DFT results

r²SCAN run on BaNiO3 (P63mc), -1% biaxial strain in the (0001) plane (remark: doubtful) finished: volume = 13 Å³ per atom [measured: unstrained BaNiO3 (P63mc): volume 13.20 Å³/atom (diffraction)]
HSE run on FeB (Cmcm), +2.25% shear strain between [100] and [001] (remark: doubtful: the cell isn't fully relaxed) finished: computed band gap = 0.0 eV [measured: unstrained FeB (Pnma): band gap 0 eV (a metal, no gap)]
r²SCAN run on MgSeO₄ (I4̄), -0.75% biaxial strain in the (001) plane finished: lattice constant a = 5.327 Å, lattice constant c = 7.776 Å, density = 2.518 g/cm³, mean distance to the nearest neighbour = 1.687 Å, shortest distance from O to its first shell of neighbours = 1.637 Å, longest distance from O to its first shell of neighbours = 1.637 Å
r²SCAN run on Rb2NaCaF6 (Fm-3m) finished: lowest optical phonon at the zone centre (negative if imaginary) = -34.91 cm⁻¹
rSCAN run on Ru₃Cu₂Al₅ (P4/mmm) finished: computed band gap = 0.0 eV
HSE run on AuGaSe₂ (P4₂/m), +2% biaxial strain in the (110) plane finished: lattice constant c = 6.524 Å, density = 5.082 g/cm³, mean distance to the nearest neighbour = 2.431 Å, shortest distance from Se to its first shell of neighbours = 2.421 Å, longest distance from Se to its first shell of neighbours = 2.455 Å
MACE-MPA-0 (machine-learned potential) run on Ba₃Sr₃B₂P₂O₆ (P6̄m2) finished: bulk modulus = 52 GPa
HSE12 run on MnPt₃Ga₂ (P3̄m1) (remark: not the ground state) finished: lowest optical phonon at the zone centre (negative if imaginary) = 74.24 cm⁻¹
GGA-PBEsol run on CsRbHfCl₄Br₂ (I4̄m2) finished: bulk modulus = 11 GPa
GGA-PBEsol run on Al₃GaO₆ (Pc), +2% uniaxial strain along [010], other dimensions held (remark: without LO-TO splitting) finished: highest zone-center phonon frequency = 735 cm⁻¹
r²SCAN50 run on In₂AsPSe₆Te₂ (P1) finished: computed smallest direct gap = 3.554 eV
r²SCAN run on KPN2 (Fd-3m) finished: volume = 13 Å³ per atom
r²SCAN run on VAg (P4/nmm) finished: density = 8.633 g/cm³, mean distance to the nearest neighbour = 2.638 Å, lattice constant a = 2.638 Å, lattice constant c = 8.782 Å, mean distance from the V site to its 12 nearest neighbours = 2.755 Å
GGA-PBEsol run on ZrTa₂C₃ (Immm) finished: density of states within about 0.2 eV of the Fermi level = 0.289 states/eV per atom
vdW-DF2 run on Pb2SnSSe2 (P-3m1), -2% biaxial strain in the (10-10) plane finished: volume = 31 Å³ per atom
HSE12s run on TaW₂MoP₄ (C2) finished: density of states within about 0.2 eV of the Fermi level = 0.449 states/eV per atom
r²SCAN run on In₄BAs₃Sb₂ (Cm) finished: volume = 27 Å³ per atom
HSE run on Y₂Cu₆B (Fm3̄m) finished: volume = 15 Å³ per atom
GGA-PBEsol run on In₂GaAlSb₄ (P4̄m2) (remark: without LO-TO splitting) finished: highest zone-center phonon frequency = 309 cm⁻¹
vdW-DF2 run on Au₂CuSbSe₄ (I4̄2m) finished: volume = 29 Å³ per atom
GGA-PBEsol run on Mg₆ZrTe₈ (Fm3̄m) finished: Poisson's ratio (Hill average) = 0.243, longitudinal speed of sound in a polycrystal = 3.905 km/s, transverse speed of sound in a polycrystal = 2.276 km/s, elastic Debye temperature = 250.0 K
HSE run on Nb2Ni2SiGe (Imma) finished: transverse speed of sound in a polycrystal = 3.285 km/s, elastic Debye temperature = 457.1 K
GGA-PBEsol run on rock-salt TaC (Fm3̄m), -1% biaxial strain in the (110) plane finished: volume = 11 Å³ per atom [measured: unstrained TaC (Fm-3m): volume 11.04 Å³/atom (diffraction)]
DD-RSH-CAM run on Ga3BP4 (P-4m2) finished: computed smallest direct gap = 1.476 eV
r²SCAN+D3(BJ) run on IBrCl₂ (P1̄), at 4 GPa (remark: without LO-TO splitting) finished: highest zone-center phonon frequency = 320 cm⁻¹
r²SCAN+D3(BJ) run on Cd₆TiO₈ (Fm3̄m) finished: mean electron effective mass = 0.23 electron masses
GGA-PBEsol run on Cd₂SnSiSb₄ (I4̄) finished: formation energy = 0.0 eV per atom
MACE-MPA-0 (machine-learned potential) run on BaSr₃Bi₂O (Immm) finished: elastic Debye temperature = 196.4 K
r²SCAN+rVV10 run on Co₃NCl₂I (Pm) finished: volume = 18 Å³ per atom
DFT-LDA run on ZrTiSi2O8 (Immm) finished: volume = 9 Å³ per atom
vdW-DF2 run on InGeSbI₆ (P312) finished: hole mass (harmonic mean over directions) = 0.391 m_e
HSE run on MnIrCoGe (F4̄3m), at 12 GPa finished: computed band gap = 0.0 eV